Compound; Symmetry; Case; Theory; Remark; Result; expt.
CaNi3ZnAl; P2/m; -1% uniaxial strain along [100]; r2SCAN; -; "electronic density of states near the Fermi level (within about 0.2 eV) 0.535 states/eV per atom; strain energy 0.662 meV/atom; uniaxial stress (+ tensile, − compressive) -1.432 GPa"; -
ordered Zr2Si0.75Ge0.25; P422, No. 89; -; TM; -; calculated E_gap 0.00 eV; -
rutile WO2; P42/mnm; -0.5% biaxial strain in the (100) plane; WC; -; calculated E_gap 0.00 eV; -
silicon carbide; Imm2, No. 44; at a pressure of 8 GPa; GFN1-xTB (tight binding); without LO-TO splitting; top zone-centre optical mode 882 1/cm; SiC (3C (zinc blende), F-43m) at ambient pressure: highest zone-centre phonon = 797.5 cm⁻¹ (292 K, FTIR reflectance)
ordered YTaGe0.5Si0.5; P4mm, No. 99; -; PET-OMat-S (machine-learned potential); -; "C11 126.6 GPa; C12 128.1 GPa; C13 58.68 GPa; C33 166.4 GPa; C44 57.28 GPa"; -
Cu3Ga; I4/mmm, No. 139; -; PBEsol; -; heat of formation -0.12 eV per atom; -
Ga2Te3; Cm; -; r2SCAN; -; calculated E_gap 0.54 eV; Ga2Te3 (F-43m): band gap = 1.3 eV
ordered Cs0.5Na0.5MgSb; P4mm, No. 99; -; HSE06; -; calculated direct gap Eg,dir 1.477 eV; -
InGa5Sb6; P-4m2, No. 115; -; PET-MAD-S 1.6 (machine-learned potential); -; volume per atom 29.9 Å^3/atom; -
VZr2CN2; Imm2, No. 44; -; r2SCAN; -; "electronic density of states near the Fermi level (within about 0.2 eV) 0.496 states/eV per atom; intraband plasma frequency ωp (isotropic average) 4.531 eV; orientationally averaged ρλ figure of merit 10.80 10⁻¹⁶ Ω m²"; -
SiP; R3m; -; HSE06+D3(BJ); -; calculated direct gap Eg,dir 2.706 eV; SiP (Cmc21): band gap = 1.71 eV
ordered ZnSn0.5Si0.5P2; I-4, No. 82; -; PBEsol; -; static dielectric constant ε0 13.6; -
YAgSSe; Cmm2; -; PBEsol; without LO-TO splitting; top zone-centre optical mode 298 1/cm; -
Y2IrPdC; P4/mmm, No. 123; -; r2SCAN; -; "theoretical density 8.602 g/cm^3; avg. NN distance rNN 2.384 Å; lattice parameter along the a axis 4.971 Å; c-axis length 3.815 Å; average nearest-neighbor distance at the 22-coordinate Pd site 3.580 Å"; -
HfSi2C3; P3m1; -; GLLB-SC; -; directionally averaged hole effective mass (harmonic mean) 0.760 m_e; -
CsNaI2; P4/nmm; -; PET-MAD-S 1.6 (machine-learned potential); -; heat of formation -1.71 eV per atom; -
vanadium pentoxide; P-1, No. 2; uniaxial ε_[100] = +2%, ε⊥ = 0; rVV10; doubtful; shortest O–neighbor distance in the first coordination shell 1.599 Å; -
zinc tin arsenide; R3m, No. 160; -; PBEsol; -; electronic density of states near the Fermi level (within about 0.2 eV) 0.070 states/eV per atom; -
CaZnO2; P-4m2; -; AFQMC; -; E_coh per atom 4.467 eV per atom; -
Zn3BiI3; Pm, No. 6; -; PBEsol; -; K0 18 GPa; -
lead antimonate; C2/m, No. 12; -; SevenNet-0 (machine-learned potential); without LO-TO splitting; top zone-centre optical mode 720 1/cm; -
SrCaPtAu; C2; -; AM05; -; volume per atom 25.1 Å^3/atom; -
WRh; Pmma, No. 51; (010) biaxial strain, ε = -1.2%; HSE06; -; "electronic density of states near the Fermi level (within about 0.2 eV) 0.543 states/eV per atom; average Fermi velocity 6.187 10⁵ m/s; mean in-plane stress σ∥ (positive = tensile) -8.496 GPa"; -
Ba2CdWO6; I4/m; at 4 GPa; HSE06; -; lowest q = 0 optical phonon frequency ν_opt (minus sign if imaginary) 41.12 1/cm; -